First-principles data

| Compound | Symmetry | Functional | Result | observed |
|---|---|---|---|---|
| BiO2 | I41/a | HSE | calculated least direct gap 2.07 eV | BiO2 (C2/c): band gap 2.0 eV (powder) |
| Ba2Be2HfO6 | C2/m | r²SCAN | calculated least direct gap 5.19 eV | - |
| Cs3Co2O5 | No. 19 | r2SCAN+U | calculated least direct gap 1.62 eV | - |
| AgSbS2 | No. 13 | HSE | calculated least direct gap 1.90 eV | AgSbS2 (miargyrite, monoclinic, Cc): band gap 1.72 eV (powder, diffuse reflectance spectroscopy) |
| Ca2PbHfO6 | P21/c | HSE | calculated least direct gap 4.21 eV | - |
| Li2AgSb | No. 216 | HSE | calculated least direct gap 0.91 eV | - |
| T-YTaO4 | No. 88 | HSE | calculated least direct gap 6.36 eV | YTaO4 (C2/c): optical gap 5.0 eV (single crystal, absorption edge from Tauc plots of polarized transmittance) |
| Ag2SiS3 | No. 36 | r2SCANh | calculated least direct gap 2.84 eV; density 4.41 g/cm³; energy above competing phases 11 meV/atom | Ag2SiS3 (monoclinic, P21/c): density 4.3988 g/cm³ (calculated from X-ray cell) |
| CaYCrO4 | No. 7 | r2SCAN+U | calculated least direct gap 3.29 eV | - |
| NaSc2InSe4 | No. 12 | HSEsol | calculated least direct gap 1.56 eV; density 4.76 g/cm³ | - |
| FeMoO4Br | No. 8 | r2SCAN+U+rVV10 | calculated least direct gap 1.50 eV | - |
| Pb2ThGe2O8 | P3 | HSE | calculated least direct gap 3.96 eV | - |